In2SeS in P-6m2
functional: rev-vdW-DF2
lowest optical-branch frequency at the BZ center (negative for an imaginary mode): 17.59 1/cm

diamond (carbon), biaxial ε_∥ = -1%, (001) plane
functional: GGA-PBE
lowest optical-branch frequency at the BZ center (negative for an imaginary mode): 1308 1/cm
average electronic part of the relative permittivity: 5.831
n_avg (long-wavelength limit, mean over directions): 2.415
extraordinary minus ordinary refractive index: 0.029
experiment: unstrained C (Fd-3m): electronic permittivity 5.7; unstrained C (diamond, Fd-3m): refractive index 2.417 (average index); unstrained C (graphite, P63/mmc): size of the birefringence 0.5 (single crystal)

BaCaTiSnO6 in I-4
functional: SevenNet-0 (machine-learned potential)
lowest optical-branch frequency at the BZ center (negative for an imaginary mode): -85.39 1/cm

ordered Sn0.25Si0.75 in Fmm2, biaxial ε_∥ = -0.75%, (010) plane
functional: SevenNet-l3i5 (machine-learned potential)
lowest optical-branch frequency at the BZ center (negative for an imaginary mode): 133.6 1/cm

TiC2O6 in C222
functional: SevenNet-l3i5 (machine-learned potential)
lowest optical-branch frequency at the BZ center (negative for an imaginary mode): -85.72 1/cm

ordered Cd0.5Zn0.5S0.5Se0.5 in P3m1
functional: SevenNet-0 (machine-learned potential)
lowest optical-branch frequency at the BZ center (negative for an imaginary mode): 47.83 1/cm

ordered Ge0.125Si0.875 in P-43m, biaxial ε_∥ = -1.5%, (001) plane
functional: PET-OMat-S (machine-learned potential)
lowest optical-branch frequency at the BZ center (negative for an imaginary mode): 120.0 1/cm

lead zirconium oxide in P4mm
functional: PET-OMAD-S (machine-learned potential)
lowest optical-branch frequency at the BZ center (negative for an imaginary mode): -58.85 1/cm

ordered AlP0.8As0.2 in I-4
functional: r²SCAN
lowest optical-branch frequency at the BZ center (negative for an imaginary mode): 148.5 1/cm

strontium dioxide in I4/mmm, constrained to the SrN2 lattice
functional: PET-OMAD-S (machine-learned potential)
lowest optical-branch frequency at the BZ center (negative for an imaginary mode): -215.9 1/cm

PdAu7 in Fm-3m
functional: EAM (force field)
lowest optical-branch frequency at the BZ center (negative for an imaginary mode): 51.72 1/cm

ε-iron monosilicide in P213, +0.8% [111] uniaxial strain
functional: r²SCAN
lowest optical-branch frequency at the BZ center (negative for an imaginary mode): 230.6 1/cm

FeCoNi2 in Pmma
functional: EAM (force field)
lowest optical-branch frequency at the BZ center (negative for an imaginary mode): 116.4 1/cm

Y5AlAs6 in P-6m2
functional: PET-MAD-S 1.6+D3(BJ) (machine-learned potential)
lowest optical-branch frequency at the BZ center (negative for an imaginary mode): 35.76 1/cm

hcp metallic silver in P63/mmc, biaxial ε_∥ = -1.2%, (0001) plane
functional: EAM (force field)
lowest optical-branch frequency at the BZ center (negative for an imaginary mode): 75.66 1/cm

WO3 in Pm-3m, -0.5% biaxial strain in the (001) plane
functional: GGA-PBE
lowest optical-branch frequency at the BZ center (negative for an imaginary mode): -292.3 1/cm